DFT results

1. NaF (space group P63/mmc): r2SCAN, from the elastic constants polycrystalline longitudinal sound velocity 5.83 km/s, transverse elastic wave velocity v_t of the polycrystalline material 3.39 km/s, elastic Debye temperature 484 K; vs observed: NaF (Fm-3m): transverse speed of sound 3.33 km/s (isotropic speed); NaF (NaCl structure, Fm-3m): Debye temperature 492 K (298 K, from elastic constants); NaF (rock salt, Fm-3m): longitudinal speed of sound 5.66 km/s (polycrystal)
2. tetragonal Ga1 Li1 N4 Si2 (space group I-4, tetragonal): r2SCAN, from the elastic constants polycrystalline longitudinal sound velocity 9.64 km/s, transverse elastic wave velocity v_t of the polycrystalline material 5.69 km/s, elastic Debye temperature 864 K